First-principles data

| Compound | Space group | Theory | Result | experiment |
|---|---|---|---|---|
| monoclinic Ac$_2$BiRb$_3$S$_6$ | C2/m, #12 | r²SCAN+rVV10 | mean electron effective mass 0.75 electron masses | - |
| triclinic C$_{17}$H$_{11}$N$_3$ | P$\bar{1}$, #2 | r²SCAN+rVV10 | electron density of states mass 3.8 m_e; effective density of conduction states at 300 K 1.9e+20 per cm³; distance to the next conduction band 0.19 eV; hole mass 6.7 m_e; hole density of states mass 6.3 m_e; effective density of valence states at 300 K 4e+20 per cm³ | - |
| orthorhombic CeGeRh | Pnma, #62 | DFT-r2SCAN | volume 19.5 Å³ per atom | volume 19.69 Å³/atom (diffraction) |
| Sr3BiO6 | R-3 | DFT-r2SCAN | resistivity times mean free path along worst axis 101 ×10⁻¹⁶ Ω m²; spin polarisation of current -100 % | - |
| tetragonal Rh$_3$TaZn$_2$ | P4/mmm, #123 | DFT-r2SCAN | volume 14.3 Å³ per atom | - |
| monoclinic magnesium manganite | P2$_1$, #4 | r²SCAN+U | distance to the next valence band of its spin 0.00 eV | - |
| YPd12B4 | Im-3 | DFT-r2SCAN | unscreened plasma energy of free electrons 3.01 eV; plasmonic quality −ε1/ε2 at 633 nm 0.23; sunlight absorbed by an opaque piece 45 %; daylight through a 10 nm film 30 %; mean interband ε2 from 800 to 2500 nm 37 | - |
| CrHfNbO6 | P42nm | r²SCAN+U shifted to the HSE06 gap | refractive index at long wavelengths 2.20; electronic permittivity 4.86; refractive index at 589 nm 2.27; birefringence at long wavelengths 0.123; birefringence at 589 nm 0.131; Abbe number 25 | - |